DFT results

* Ni4 Pd1 Ti1 in F-43m: DFT (PBEsol) (remark: without LO-TO splitting) highest-frequency Γ mode without LO–TO splitting 429 1/cm
* Ba1 S4 Ti1 in C2/c: DFT-LDA computed electronic band gap 1.26 eV
* Mn1 Pt2 Sc1 in P4/mmm: WC V/N 15.5 Å³/atom
* As1 Ba2 Cd2 F2 Sb1 in P4mm: DFT (PBEsol) formation enthalpy -1.86 eV per atom
* LaLuAl2O6 in P-3m1: DFT (PBEsol) V/N 12.4 Å³/atom
* Fe1 Ni2 in P2/m: WC magnetization M 1.31 μB per atom; vs measured: Fe1 Ni2 (alloy, Fm-3m): saturation moment per atom = 1.444 μB (2 K, SQUID)
* Ag5 Al1 Ni1 Ru1 in Pmm2: DFT (PBEsol) R(589 nm) 58.66 %, 589 nm refractive index 2.934, absorption index k at 589 nm 3.593, 193 nm refractive index 1.335, absorption index k at 193 nm 1.686
* Ag1 In3 Ni8 in P-6m2: PET-OMat-S (machine-learned potential) formation enthalpy 0.07 eV per atom
* Cd5S3Se2 in Immm, +2.25% shear strain between [001] and [100]: TM (remark: doubtful: the gap is so narrow that the bands may be crossed or inverted) computed electronic band gap 0.07 eV
* CrB-type niobium monoboride in Cmcm: rSCAN electronic density of states near the Fermi level (within about 0.2 eV) 0.232 states/eV per atom, average Fermi velocity 6.094 10⁵ m/s
* strontium nitride fluoride (Sr2NF) in Fd-3m: OFR2 average electron effective mass 0.36 m0
* Ca6 Cr1 O7 S1 in F-43m: CHGNet 0.3.0 (machine-learned potential) polycrystalline longitudinal elastic wave velocity vl 6.454 km/s, transverse acoustic velocity vT in polycrystalline form 3.548 km/s, Debye temperature from elastic constants 470.1 K
* AsCl3 in R-3: G0W0+BSE binding energy of the first direct exciton 1.778 eV, lowest bright exciton energy 4.940 eV, index of refraction n at a wavelength of 589 nm accounting for electron-hole attraction 1.733
* Al2SnS in I-42d: DFT (PBEsol) average electron effective mass 0.30 m0
* C2H6Se6 in P21/c: r2SCAN+D3(BJ) ρ 3.208 g/cm3, mean NN distance 1.520 Å, lattice parameter along the a axis 8.875 Å, b 4.117 Å, lattice constant c 15.20 Å, angle β between the conventional lattice vectors a and c 110.1 degrees
* uranium monobismuthide (UBi) in Fm-3m: DFT-LDA magnetization M 1.33 μB per atom
* neptunium tetrachloride (NpCl4) in I41/amd: HSE06 hybrid DFT magnetization M 0.60 μB per atom
* Ag1 Mo1 in Pmma: r2SCAN meta-GGA V/N 16.3 Å³/atom
* Cd2SnGeP4 in Aem2: PET-OMat-S+D3(BJ) (machine-learned potential) bulk elastic modulus 64 GPa
* D019 Ti3Sn in P63/mmc, -2% biaxial strain in the (0001) plane: r2SCAN meta-GGA lattice parameter along the a axis 5.773 Å, lattice constant c 4.811 Å, ρ 6.274 g/cm3, mean NN distance 2.869 Å, shortest Ti–neighbor distance in the first coordination shell 2.863 Å, maximum distance from Ti to its first-shell neighbors 2.934 Å; vs measured: unstrained Ti3Sn (D0_19, Ni3Sn type, P63/mmc): a = 5.916, c = 4.764 Å; unstrained Ti3Sn (P63/mmc): density = 6 g/cm³
* C1 N2 Zr3 in P-6m2: DFT (PBEsol) V/N 12.1 Å³/atom
* tricalcium tungstate (Ca3WO6) in P21/c, [100] axis strained uniaxially by -1.2%: DFT (PBEsol) 50th-percentile optical transition energy 7.622 eV, E_strained − E_unstrained 1.034 meV/atom, axial stress under uniaxial loading (tensile positive) -1.966 GPa
* ordered Ge0.8Sn0.2S0.6Te0.4 in R3m: r2SCAN+rVV10 computed electronic band gap 0.49 eV
* CaC2-type yttrium dicarbide, [110] axis strained uniaxially by -2%: PBEsol+SOC electronic density of states near the Fermi level (within about 0.2 eV) 0.247 states/eV per atom, average Fermi velocity 9.477 10⁵ m/s, E_strained − E_unstrained 4.011 meV/atom, axial stress under uniaxial loading (tensile positive) -4.946 GPa